Computed values

- sodium borohydride [P4₂/nmc]: DFT (PBE) incompressibility 19 GPa; vs measured: bulk modulus 22.2 GPa (tetragonal)
- LiTa₂WB₆ [Amm2]: DFT (PBE) net magnetization 0.00 Bohr magnetons per atom
- NbNiSi [Pnma]: DFT (r2SCAN) ρ 7.43 g/cc, decomposition energy (negative if stable) -47 meV per atom, atomization energy per atom 6.01 eV per atom, total density of states (TDOS) at EF 0.61 per eV per atom
- HfMnSi [P6̄2m]: DFT (r2SCAN) largest site-resolved magnetic moment 3.11 μB, μ0M 0.65 T, absolute value of the spin polarization at EF 52 %, lowest energy among non-FM spin configurations, referenced to FM 81.5 meV per magnetic atom
- KInSe₂ [I4/mcm]: r2SCAN+rVV10 atomic volume 27.9 Å3/atom; vs measured: KInSe2 (C2/c): volume 31.17 Å³/atom (diffraction)
- ScCoSb [Pnma], no spin: DFT (r2SCAN) formation enthalpy -0.59 eV per atom
- Cs₂KNiO₄ [P2₁/m]: r2SCAN+rVV10 ρ 4.31 g/cc, decomposition energy (negative if stable) 79 meV per atom, atomization energy per atom 3.57 eV per atom
- TiMnSb [P4/nmm]: DFT (r2SCAN) atomic volume 18.5 Å3/atom
- molybdenum trioxide-II [P2₁/m]: DFT (r2SCAN) atomic volume 13.0 Å3/atom; vs measured: MoO3 (Pnma): volume 12.69 Å³/atom (diffraction)
- DyPdHg [P6̄2m]: DFT (PBE) formation enthalpy -0.72 eV per atom
- LaOs₃B₂ [P6/mmm]: DFT (r2SCAN) net magnetization 0.00 Bohr magnetons per atom
- Ni₃BeB₂ [C2/m]: DFT (PBE) atomic volume 8.6 Å3/atom
- Tl₂BaSnSe₄ [I4̄2m]: hybrid DFT (HSE06) calculated electronic band gap 1.36 eV
- TiMo₂C₃ [P3̄m1]: DFT (r2SCAN) formation enthalpy -0.29 eV per atom
- ScCrB₃ [Cmcm], treated as non-magnetic: DFT (r2SCAN) rigidity modulus 209 GPa, Young's modulus 483 GPa
- NaCu₂Sb₂ [I4/mmm]: r2SCAN+rVV10 atomic volume 21.0 Å3/atom
- KRhF₆ [R3̄]: hybrid DFT (HSE06) calculated electronic band gap 2.06 eV
- PaXeF₉ [P1]: r2SCAN+D4 ρ 5.18 g/cc
- NbI₂Br [C2/m]: r2SCAN+rVV10 formation enthalpy -0.74 eV per atom
- (H₃O)Li₂(HF)₂(HF₂)F₂ [P2₁/c]: r2SCAN+rVV10 atomic volume 7.7 Å3/atom
- LuMn₂ [Cmcm]: DFT (r2SCAN) formation enthalpy -0.10 eV per atom
- Na2CuF4 [P21/c]: constrained RPA (on PBEsol's bands without spin) U_cRPA (frontier d bands) 4.5 eV, U/W for the frontier d manifold in the constrained random-phase approximation 20.42, interionic electron-transfer cost normalised to the hopping-induced spread of the orbitals 27.36
- Sc2H [Pn-3m]: DFT (PBE) net magnetization 0.00 Bohr magnetons per atom
- silane [I4̄2m]: r2SCAN+D3 ρ 0.81 g/cc, decomposition energy (negative if stable) 6 meV per atom